## ordered Sn₀.₂Ge₀.₈S₀.₂Te₀.₈(112̄0) surface [R3m], d_slab = 4.2 Å
WC results
conduction band minimum below the vacuum level: 3.88 eV

## ordered W₀.₅Mo₀.₅O₂ [Cm], ultrathin sheet, number of layers: 3
PBE+D3(BJ) results
mean nearest-neighbour distance: 2.030 angstrom
thickness t measured between outermost atomic centres: 12.48 angstrom
average layer-to-layer distance: 5.011 angstrom

## Ge₂Sb₂Se₅(010) surface [Cm], d_slab = 5.6 Å
LDA results
surface energy γ: 0.22 J/m^2

## ordered Mo₀.₅W₀.₅Se₂ [P3̄m1]
PBE results
theoretical maximum gap around the Fermi energy: 0.783 eV
theoretical ε(lowest unoccupied) − ε(highest occupied): 0.783 eV
expt.: Mo0.5W0.5Se2 (monolayer, P63/mmc): optical gap 1.57 eV (monolayer, 300 K, photoluminescence)

## NbV, (010) surface slab, around 14 Å thick, {110} surface in the parent cubic setting, substitutional Cr on the outermost V sites
PBE results
electron work function: 4.37 eV

## CdO (cadmium monoxide), (110) surface slab, approximately 8 Å thick
PBEsol results
remark: doubtful
N(E) within ~0.2 eV of E_F: 0.162 states/eV per atom

## In4NPAs2 [R3m], neutral In vacancy (next to 1 N), 32-atom cell, from the pure elements
r2SCAN results
ΔE_f: 4.63 eV

## B2 CoAl [Pm-3m], (110) surface, 8.0 Å film
SevenNet-l3i5 (machine-learned potential) results
surface energy γ: 1.80 J/m^2

## NbReB₄ [P6̄m2], neutral B vacancy (site 1 of 6), 48-atom supercell, referenced to the pure elements
MACE-MPA-0 (machine-learned potential) results
ΔE_f: 2.14 eV

## In₂CS(112̄0) surface [P3m1], d_slab = 5.7 Å
PBEsol results
surface energy γ: 0.93 J/m^2

## Hf3ZrSi4Se4 [I4mm]
LDA results
remark: doubtful: it includes the strain energy of another functional's geometry
mixing enthalpy with respect to P4/nmm ZrSiSe and P4/nmm HfSiSe: 0.123 meV/atom

## fcc nickel(110) surface, d_slab = 7.3 Å
PBEsol results
magnetic moment: 0.66 Bohr magnetons per atom

## ordered Zr₀.₅Ti₀.₅O₂ [I4̄m2], In substitutional on Ti, substitution level 1/5
PBEsol results
lattice constant a: 3.921 angstrom
lattice constant c: 10.26 angstrom
average distance from the dopant site to its 6 nearest neighbors: 2.136 angstrom
change in average atomic volume: 2.893 %

## LiCa4GaAs4 [Cm], (010) surface, 4.2 Å film
PBE+D3(BJ) results
remark: doubtful: it includes the strain energy of another functional's geometry
surface energy γ: 0.89 J/m^2

## ordered In₀.₂Al₀.₈P(112̄0) surface [R3m], d_slab = 5.9 Å
PBEsol results
surface energy γ: 0.95 J/m^2

## KZn₄AsO₃ [P6̄m2]
PBE results
lattice constant a: 6.492 angstrom
lattice constant c: 4.217 angstrom
D_calc: 4.570 g/cc
mean nearest-neighbour distance: 2.122 angstrom
average distance from Zn to its 2 nearest neighbors: 1.970 angstrom

## rock-salt hafnium(III) nitride(001) surface, d_slab = 11.3 Å
revPBE results
remark: doubtful: it includes the strain energy of another functional's geometry
surface energy γ: 1.36 J/m^2

## Hf2CO [R-3m], neutral C interstitial, 28-atom cell
PBEsol results
maximum atomic displacement in the host lattice: 1.995 angstrom

## hexagonal tantalum disilicide(0001) surface, d_slab = 4.4 Å
PBEsol results
electron work function: 4.42 eV
expt.: TaSi2 (P6222): work function 4.71 eV (298 K)

## CuP₂ (copper diphosphide) [P2₁/c], (110)-oriented surface, d_slab = 10.6 Å
r2SCAN results
mean nearest-neighbour distance: 2.224 angstrom
film thickness t from the outermost nuclear positions: 9.748 angstrom
minimum nearest-neighbour distance: 2.195 angstrom

## SiGe [R-3m], (0001) surface, 6.5 Å film, hydrogen-capped
PBE results
surface energy referenced to the bulk and molecular H₂: 0.272 J/m^2

## ZnSe (zinc monoselenide) [Fm3̄m]
PBE results
cell volume per atom: 19.3 Å^3/atom
expt.: ZnSe (F-43m): volume 22.55 Å³/atom (diffraction)

## ordered MgS₀.₅Se₀.₅ [P3m1]
PBE results
lattice constant a: 4.138 angstrom
lattice constant c: 13.44 angstrom

## germanium-I(111) surface, slab thickness 10.0 Å, H-passivated
r2SCAN results
theoretical minimum direct band gap: 0.616 eV